First-principles data

We ran DFT (r2SCAN) on LaZnC (C2/m) and found that its volume is 20.3 Å³ per atom.
When NaTa3N5 (C2/m) (no spin) is calculated with DFT (r2SCAN), the volume is 11.8 Å³ per atom. Experiment gives NaTa3N5 (Cmcm) a volume of 11.69 Å³/atom (diffraction).